Simulation summary

- yttrium nitride (YN), (001) slab, slab thickness of about 7 Å: HSE03 VBM depth below vacuum 3.62 eV
- V3Si4As2 (001) in C222, No. 21, 19.3 Å thick film: PBEsol density of states within about 0.2 eV of the Fermi energy 0.516 states/eV per atom
- tetragonal Fe2B: optB86b-vdW density of states within about 0.2 eV of the Fermi energy 0.839 states/eV per atom, spin polarization near the Fermi level -13.19 %, largest single-site spin moment (m_max) 1.706 μB [measured: ordered moment 1.9 μB (tetragonal CuAl2-type, for Fe)]
- bismuth arsenide (Bi3As5) in R3m, No. 160: revPBE computed HOMO-LUMO energy gap ΔE_HL 0.000 eV
- NbTi3C4 in Pmmm, B substituting for C (site 2 of 3), 6.25% B: PBEsol a 3.076 Å, b 4.346 Å, cell parameter along the c axis 6.143 Å, average bond length at the dopant site (6 nearest neighbors) 2.206 Å, lattice volume change on a per-atom basis 0.624 %
- silver sulfide (Ag2S) in Pn-3m, No. 224: SevenNet-l3i5+D3(BJ) (machine-learned potential) V/N 25.8 Å3/atom [measured: Ag2S (P21/c): volume 18.93 Å³/atom (diffraction)]
- manganese iron phosphide (MnFeP2) in Pmn21, No. 31, (010)-oriented surface, 5.2 Å thick film: PBEsol E_vac − E_F 4.94 eV
- HfTaNbC3 in P3m1, neutral Ta vacancy, 24-atom cell: PBE mean radial displacement of the defect's first coordination shell (positive outward) 0.060 Å, maximum host-atom displacement 0.080 Å
- TiSn3S4Te3Se in Cm, No. 8: PET-OMat-S (machine-learned potential) V/N 28.9 Å3/atom
- scandium ruthenium iridium phosphide (Sc3RuIr2P3) in Amm2, No. 38, As_P (next to 4 Ir, 2 Ru and 3 Sc), with 16.7% arsenic: PBE density of states within about 0.4 eV of the Fermi energy 0.455 states/eV per atom
- LaBi2 intermetallic in Cmce, No. 64, Y_La, 1 out of 8: PBEsol (remark: doubtful) density of states within about 0.4 eV of the Fermi energy 0.458 states/eV per atom
- TiNbN2 in I41/amd, (001) surface, 10.7 Å film: LDA E_vac − E_F 3.47 eV
- Te2GeO6 (010) in P21/c, No. 14, 13.7 Å thick film: PBEsol+D3(BJ) E_vac − E_CBM 4.16 eV
- K3Cl2Br in P-3m1, No. 164, neutral v_Br, 36-atom supercell: vdW-DF-cx total spin magnetic moment of the cell 0.965 μB, largest single-site spin moment (m_max) 0.095 μB
- W3GeSi5 in Fmm2, neutral Ge-on-W antisite (next to 3 Ge and 7 Si), 27-atom cell: PBE density of states within about 0.4 eV of the Fermi energy 0.237 states/eV per atom
- 1T-NiTe2 (10-10) in P-3m1, No. 164, 10.0 Å thick film: LDA (remark: doubtful: it includes the strain energy of another functional's geometry) surface formation energy 0.72 J/m²